DFT results

* B20 manganese monosilicide (space group P213), no spin: r2SCAN energy of formation -0.21 eV/atom; vs experimental value: MnSi (P213): formation enthalpy = -60 kJ/mol
* rhenium heptafluoride (space group P-1): r2SCAN+rVV10 volume 12.6 Å³/atom
* C15 Fe2Zr: r2SCAN density 7.53 g/cm³, energy above competing phases -86 meV/atom, cohesive energy 5.21 eV/atom, states at Fermi level 0.60 per eV per atom; vs experimental value: density = 7.69 g/cm³
* Na4FeO4 (space group P-1): a learned potential, on a structure that the potential relaxed and DFT didn't volume by a learned potential, on a structure that it relaxed and DFT didn't 13.19 Å³ per atom, formation energy by a learned potential, on a structure that it relaxed and DFT didn't -1.641 eV per atom, energy above rivals by a learned potential, on a structure that it relaxed and DFT didn't -30 meV per atom; vs experimental value: volume = 13.48 Å³/atom (diffraction)
* KAuS2 (space group P4/mbm): PBEsol volume 24.2 Å³/atom
* ZnPt2V (space group P4/mmm): r2SCAN net moment 0.00 μB/atom
* HfY2CaO6 (space group R3): r2SCAN net moment 0.00 μB/atom
* Ti2SnB2 (space group P-6m2): r2SCAN net moment 0.00 μB/atom